Crystal	Symmetry	System	experiment	Theory	Remark	Result
Mg14CuCoO16	P4/mmm	-	-	DFT-PBEsol	-	unit-cell edge length a 8.437 Å; c-axis lattice parameter 4.179 Å; calculated density 4.012 g/cm^3; mean nearest-neighbour distance 2.082 Å; shortest Co nearest-neighbour distance 2.089 Å; longest Co bond length in the first coordination shell 2.093 Å
SnGeSb4Te8	-	two-dimensional structure	-	DFT-PBEsol	-	unit-cell edge length a 4.243 Å; b-axis lattice constant 7.374 Å; mean nearest-neighbour distance 2.978 Å; z_max − z_min of the atomic positions 10.89 Å
Rb2PdI6	Fm-3m	+3% uniaxial strain along [111]	unstrained Rb2PdI6 (Fm-3m): a = 11.185 Å (diffraction)	DFT-PBEsol	-	unit-cell edge length a 11.11 Å; calculated density 5.043 g/cm^3; mean nearest-neighbour distance 2.948 Å; shortest Rb nearest-neighbour distance 3.880 Å; longest Rb bond length in the first coordination shell 3.987 Å; strain averaged over the two transverse directions -0.678 %
Bi2STe2	R3m	at 3 GPa	Bi2STe2 (tetradymite, R-3m) at ambient pressure: density 7.3 g/cm³ (natural mineral)	PBE+D3(BJ)	-	unit-cell edge length a 4.194 Å; c-axis lattice parameter 28.19 Å; calculated density 8.181 g/cm^3; mean nearest-neighbour distance 2.936 Å; shortest Te nearest-neighbour distance 2.998 Å; longest Te bond length in the first coordination shell 3.236 Å
FeRuBi2O6	R3	-	-	DFT-PBE	-	unit-cell edge length a 5.666 Å; c-axis lattice parameter 13.82 Å; calculated density 8.699 g/cm^3; mean nearest-neighbour distance 2.088 Å
cubic SrRuO3	Pm-3m	at 2.5 GPa	SrRuO3 (orthorhombic, Pnma) at ambient pressure: density 6.484 g/cm³	DFT-PBEsol	-	unit-cell edge length a 3.894 Å; calculated density 6.656 g/cm^3; mean nearest-neighbour distance 2.108 Å; shortest O nearest-neighbour distance 1.947 Å; longest O bond length in the first coordination shell 1.947 Å; volumetric strain -1.260 %
NiPtFe2	Pmmm	-	-	DFT-PBEsol	-	unit-cell edge length a 2.609 Å; b-axis lattice constant 3.618 Å; c-axis lattice parameter 5.148 Å; calculated density 12.49 g/cm^3; mean nearest-neighbour distance 2.480 Å; shortest Pt nearest-neighbour distance 2.574 Å
SnPbCs2Br6	P4/mmm	+1.2% biaxial strain in the (110) plane	-	DFT-PBE	-	unit-cell edge length a 5.965 Å; c-axis lattice parameter 12.06 Å; calculated density 4.146 g/cm^3; mean nearest-neighbour distance 3.218 Å; shortest Cs nearest-neighbour distance 4.169 Å; longest Cs bond length in the first coordination shell 4.275 Å
trigonal Te	P3121	-	a = 4.45, c = 5.9 Å (hexagonal), density 6.1 g/cm³	DFT-PBE	-	unit-cell edge length a 4.490 Å; c-axis lattice parameter 5.949 Å; calculated density 6.120 g/cm^3; mean nearest-neighbour distance 2.885 Å
defect chalcopyrite cadmium gallium telluride	I-4	+2.4% biaxial strain in the (001) plane	unstrained CdGa2Te4 (defect chalcopyrite, I-4): a = 6.093, c = 11.81 Å (298 K), density 5.77 g/cm³	DFT-PBEsol	-	unit-cell edge length a 6.238 Å; c-axis lattice parameter 11.49 Å; calculated density 5.662 g/cm^3; mean nearest-neighbour distance 2.667 Å; shortest Ga nearest-neighbour distance 2.641 Å; longest Ga bond length in the first coordination shell 2.644 Å
silica (SiO2)	P6222	+1.2% biaxial strain in the (0001) plane	unstrained SiO2 (β-quartz, P6222): a = 5.02, c = 5.48 Å, density 2.53 g/cm³ (high-temperature form)	DFT-PBE	-	unit-cell edge length a 5.169 Å; c-axis lattice parameter 5.507 Å; calculated density 2.349 g/cm^3; mean nearest-neighbour distance 1.626 Å; shortest O nearest-neighbour distance 1.626 Å; longest O bond length in the first coordination shell 1.626 Å
Cs2PbO3	Cmcm	+3% biaxial strain in the (001) plane	-	DFT-PBEsol	-	unit-cell edge length a 11.61 Å; b-axis lattice constant 7.991 Å; c-axis lattice parameter 5.997 Å; calculated density 6.221 g/cm^3; mean nearest-neighbour distance 2.428 Å; shortest Pb nearest-neighbour distance 2.059 Å
NiFe5O8	R-3m	-	-	DFT-PBE	not the ground state; doubtful	unit-cell edge length a 5.758 Å; c-axis lattice parameter 14.41 Å; calculated density 5.608 g/cm^3; mean nearest-neighbour distance 1.930 Å
Co2NiSn2S2	C2/m	-1.5% biaxial strain in the (001) plane	-	DFT-PBE	-	unit-cell edge length a 9.172 Å; b-axis lattice constant 5.386 Å; c-axis lattice parameter 5.447 Å; calculated density 7.149 g/cm^3; mean nearest-neighbour distance 2.314 Å; shortest Co nearest-neighbour distance 2.172 Å
Pt2ThGe2	P4/nmm	+2% biaxial strain in the (001) plane	-	DFT (r2SCAN)	-	unit-cell edge length a 4.476 Å; c-axis lattice parameter 9.671 Å; calculated density 13.15 g/cm^3; mean nearest-neighbour distance 2.648 Å; shortest Pt nearest-neighbour distance 2.455 Å; longest Pt bond length in the first coordination shell 2.565 Å
molybdenum ditelluride (MoTe2)	-	two-dimensional structure, +1.5% uniaxial strain along a shortest lattice vector	-	DFT-PBE	-	unit-cell edge length a 3.540 Å; b-axis lattice constant 6.333 Å; mean nearest-neighbour distance 2.761 Å; z_max − z_min of the atomic positions 4.150 Å; shortest Te nearest-neighbour distance 2.721 Å; longest Te bond length in the first coordination shell 2.842 Å